With MACE-MPA-0 (machine-learned potential), we obtain for InGa4P2Sb3 (R3m) a compression modulus of 55 GPa.
Calculations on orthorhombic Li1 Lu1 Rh1 Sb1 (Imm2, no. 44) with PBEsol yield a compression modulus of 113 GPa.
Calculations on triclinic Fe1 Nb1 S6 Ta1 (P1, no. 1) with HSE06+D3 yield a compression modulus of 45 GPa.
Calculations on Ge9C (R3m) with PET-OMAD-S (machine-learned potential) yield a compression modulus of 73 GPa.
With PBEsol, we obtain for hexagonal Co1 Ga2 Ti6 (P-62m, no. 189) a compression modulus of 135 GPa.
Calculations on TaV5CrGa (Pmm2) with PBEsol yield a compression modulus of 200 GPa.
With PET-OMat-S (machine-learned potential), we obtain for tetragonal Pt1 V8 (I4/mmm, no. 139) a compression modulus of 190 GPa.
With HSE06, we obtain for cubic Ba2 O6 Sn1 Zr1 (Fm-3m, no. 225) a compression modulus of 164 GPa.
With MACE-MPA-0 (machine-learned potential), we obtain for orthorhombic Ir2 Ta1 (Cmmm, no. 65) a compression modulus of 344 GPa.
Calculations on cubic Al1 Ir1 Li1 Ta1 (F-43m, no. 216) with PBEsol yield a compression modulus of 190 GPa.
Calculations on ZnGa2PoTe3 (Cm) with PET-MAD-S 1.6 (machine-learned potential) yield a compression modulus of 34 GPa.
Calculations on RhPt5 (P4/mmm) with PBEsol yield a compression modulus of 290 GPa.
With r2SCAN, we obtain for monoclinic Au2 Pb2 Sn2 Sr3 (Cm, no. 8) a compression modulus of 45 GPa.
Calculations on Ba4In2TeSe7 (P1) with PET-OMAD-S (machine-learned potential) yield a compression modulus of 32 GPa.
With r2SCAN, we obtain for wurtzite InSb (P63mc) a compression modulus of 43 GPa. As measured, InSb (F-43m) has a bulk modulus of 46.7 GPa.
Calculations on hexagonal La1 Si1 Zn1 (P63/mmc, no. 194) with SevenNet-l3i5 (machine-learned potential) yield a compression modulus of 71 GPa.
Calculations on monoclinic Co1 Fe3 Ti12 (C2/m, no. 12) with MACE-MPA-0 (machine-learned potential) yield a compression modulus of 146 GPa.
Calculations on SrGa2S4 (I422) with HSE06 yield a compression modulus of 35 GPa.
Calculations on tetragonal Hf1 Mn3 Nb1 Ti1 (I4/mmm, no. 139) with PET-OMat-S (machine-learned potential) yield a compression modulus of 162 GPa.
Calculations on BaSrRh6Zn4 (P6/mmm) with PET-OMat-S (machine-learned potential) yield a compression modulus of 108 GPa.
Calculations on monoclinic As1 Ba3 La3 P2 Se3 (Cm, no. 8) with r2SCAN yield a compression modulus of 53 GPa.
With PET-OMAD-S (machine-learned potential), we obtain for rhombohedral Al1 Cd1 Sb1 Se1 (R3m, no. 160) a compression modulus of 50 GPa.
Calculations on cubic Al1 N1 (Fm-3m, no. 225) with r2SCAN yield a compression modulus of 279 GPa. Experimentally, Al1 N1 (Fm-3m) has a bulk modulus of 295 GPa (powder, diamond anvil cell equation of state).
Calculations on orthorhombic Ag2 Se3 Sn1 (Imm2, no. 44) with PET-OMat-S (machine-learned potential) yield a compression modulus of 43 GPa.
With EAM (force field), we obtain for monoclinic Ag1 Au2 Pd4 (C2/c, no. 15) a compression modulus of 171 GPa.
Calculations on orthorhombic B1 Ga3 P4 (Pmm2, no. 25) with PBEsol yield a compression modulus of 98 GPa.
With PBEsol, we obtain for Y6Rh5Ga (Immm) a compression modulus of 111 GPa.
Calculations on monoclinic Al2 Ga1 In3 N6 (C2, no. 5) with PET-OMat-S+D3(BJ) (machine-learned potential) yield a compression modulus of 154 GPa.
With SevenNet-l3i5 (machine-learned potential), we obtain for hexagonal Ir1 Sr1 Zn2 (P63/mmc, no. 194) a compression modulus of 69 GPa.
With PET-MAD-S 1.6 (machine-learned potential), we obtain for triclinic F1 H5 K3 Sc1 (P1, no. 1) a compression modulus of 21 GPa.
With PET-MAD-S 1.6 (machine-learned potential), we obtain for tetragonal Cu2 P1 (P4/nmm, no. 129) a compression modulus of 132 GPa.
Calculations on tetragonal Po1 S1 Sr2 (P4/mmm, no. 123) with rev-vdW-DF2 yield a compression modulus of 38 GPa.